hexagonal Mo1 S4 V1 (space group #187); r²SCAN+rVV10; net magnetic moment μ 0.16 Bohr magnetons per atom
L12 Fe3Ni (space group Pm-3m); revTPSS; net magnetic moment μ 1.76 Bohr magnetons per atom
orthorhombic Cd1 I3 Tl1 (space group #63); PET-MAD-S 1.6 (machine-learned potential); VRH shear modulus G 8.54 GPa; VRH-averaged elastic modulus E 22.39 GPa; VRH Poisson's ratio 0.311; isotropic aggregate V_P 2.236 km s⁻¹; transverse acoustic velocity v_T in polycrystalline form 1.172 km s⁻¹; θ_D from the mean sound velocity 116.8 K
rhombohedral Al2 Ga1 In1 O6 (space group #146); HSE06@PBE; calculated direct gap E_g,dir 4.765 eV
tetragonal ordered W₀.₇₅Mo₀.₂₅O₃ (space group #107), +2.4% biaxial strain in the (001) plane; DFT (PBEsol) (remark: doubtful); strain energy per atom 22.17 meV/atom
hexagonal Mo1 Re1 Te4 (space group #187), at 1 GPa; r²SCAN+rVV10 (remark: doubtful); net magnetic moment μ 0.17 Bohr magnetons per atom
cubic Li2 Sr1 (space group #227); DFT (r2SCAN); mean density of states in a window of roughly ±0.2 eV centred on E_F 0.872 states/eV per atom
Ag (space group Fm-3m); DFT (PBEsol); ρ 10.75 g/cm3; a-axis length 4.054 Å [experiment: density = 10490 kg/m³ (>99% pure), a = 4.09 Å (fcc)]
monoclinic Hf3 Se8 Si1 (space group #12); DFT (PBE) (remark: doubtful: it includes the strain energy of another functional's geometry); formation energy -0.87 eV per atom
monoclinic ordered MnS₀.₅Te₀.₅ (space group #6), +1.5% uniaxial strain along [100]; DFT (PBEsol); ⟨ε_⊥⟩ -0.586 %
monoclinic P2 W1 (space group #12), -3% uniaxial strain along [010]; DFT (PBEsol); atomic volume 14.2 A^3/atom [experiment: unstrained P2 W1 (C2/m): volume = 14.60 Å³/atom (diffraction)]
rhombohedral B2 Ba1 O6 Zr1 (space group #148), -3% biaxial strain in the (0001) plane; PET-OMAD-S+D3(BJ) (machine-learned potential); strain energy per atom 13.25 meV/atom; mean in-plane stress (negative in compression) -5.301 GPa
monoclinic Li4 Mn3 Nb3 O16 Te2 (space group #8), -1.2% uniaxial strain along [010]; DFT (PBE) (remark: not the ground state); atomic volume 12.5 A^3/atom
tetragonal Nb1 O6 Ru1 Sr2 (space group #87); DFT (r2SCAN); ρ 6.131 g/cm3; mean NN distance 2.119 Å; a-axis length 5.609 Å; lattice constant c 8.009 Å; average distance from the Nb site to its 6 nearest neighbors 1.980 Å
c-BAs; GFN1-xTB (tight binding); average electron effective mass 0.35 m_0
MgZnO2 (space group P3m1), at 1.5 GPa; rigid-ion Morse (force field); atomic volume 11.7 A^3/atom
hexagonal Hg1 Pb5 Te6 (space group #187); DFT (PBE); ρ 6.538 g/cm3; mean NN distance 3.151 Å; a-axis length 5.496 Å; lattice constant c 19.44 Å; average distance from the Pb site to its 4 nearest neighbors 3.188 Å
orthorhombic Au1 La1 (space group #63); SevenNet-l3i5 (machine-learned potential) (remark: without LO-TO splitting); maximum zone-center phonon frequency (no LO-TO splitting) 101 1/cm
hexagonal As3 Ga3 Mg1 Mn6 (space group #187); DFT (PBE); mean density of states in a window of roughly ±0.4 eV centred on E_F 0.588 states/eV per atom; spin polarisation of the electronic states near the Fermi level -13.11 %; highest spin moment of any atom 2.170 μB
tetragonal Gd1 Na1 O2 (space group #141), +3% biaxial strain in the (001) plane; PET-OMat-S (machine-learned potential); wavenumber of the lowest-lying optical phonon at the Brillouin zone centre (negative if imaginary) 99.92 1/cm
TaMoS4 (space group P-6m2), +2% biaxial strain in the (0001) plane; PBE+D3(BJ); atomic volume 18.7 A^3/atom
rhombohedral Hf1 S4 V1 (space group #166); DFT (PBEsol); formation energy -0.93 eV per atom
hexagonal O2 Sn1 (space group #180), at 4 GPa; DFT (PBE); average electron effective mass 0.38 m_0 [experiment: O2 Sn1 (P42/mnm) at ambient pressure: electron mass = 0.3 m_e (density-of-states)]
S2 W1, 2D sheet, +3% uniaxial strain along a shortest lattice vector; DFT (PBE) (remark: without LO-TO splitting); maximum zone-center phonon frequency (no LO-TO splitting) 420 1/cm